Simulation summary

LDA predicts that Mn3W5 [I4/mmm, no. 139] has a magnetic moment per atom of 0.08 μB per atom.
HSE06 predicts that Ni7Rh [Fm-3m, no. 225] ((001) biaxial strain, ε = -2.4%) has a magnetic moment per atom of 0.91 μB per atom.
AM05 gives L12 Pt3Co ((110) biaxial strain, ε = +1%) a magnetic moment per atom of 0.72 μB per atom. Experimentally, unstrained Co0.25Pt0.75 (Pm-3m) has a saturation moment per atom of 0.7 μB.
r2SCAN predicts that Rh4NiFe5 [P3m1] has a magnetic moment per atom of 1.67 μB per atom.
HSE06 predicts that Mn2Ag2NiO6 [R3, no. 146] (at a pressure of 2 GPa) has a magnetic moment per atom of 0.18 μB per atom.
r2SCAN+rVV10 gives AuPd3Fe [Cmcm, no. 63] (in the FePd3Cu lattice) a magnetic moment per atom of 0.83 μB per atom.
BEEF-vdW predicts that rhenium(VI) chloride (ReCl6) [P-31m, no. 162] has a magnetic moment per atom of 0.14 μB per atom.
HSE06 gives AuMn3N [P-4m2, no. 115] ((110) biaxial strain, ε = +3%) a magnetic moment per atom of 0.00 μB per atom.
mBEEF gives PtCoFe [P6_3/mmc, no. 194] (at a pressure of 6 GPa) a magnetic moment per atom of 1.70 μB per atom.
HSE12s gives vanadium monotelluride (VTe) [Cmcm, no. 63] (biaxially strained by +2% in the (001) plane, cell otherwise fixed) a magnetic moment per atom of 0.00 μB per atom.
r2SCAN predicts that CrNbZrC [P-6m2, no. 187] has a magnetic moment per atom of 0.47 μB per atom.
PBEsol predicts that Co6FePd [Cmmm, no. 65] has a magnetic moment per atom of 1.60 μB per atom.
HSE06 gives LuFeC2 [P4/nmm] a magnetic moment per atom of 0.40 μB per atom.
r2SCAN+rVV10 gives SnVTi2 [P4_2/mmc, no. 131] a magnetic moment per atom of 0.00 μB per atom.
HSE06 predicts that AgCr2Se4 [Fd-3m, no. 227] (↑↑↓↓ spin order) has a magnetic moment per atom of 0.00 μB per atom.
MVS gives SnFe5 [Cmmm, no. 65] a magnetic moment per atom of 2.18 μB per atom.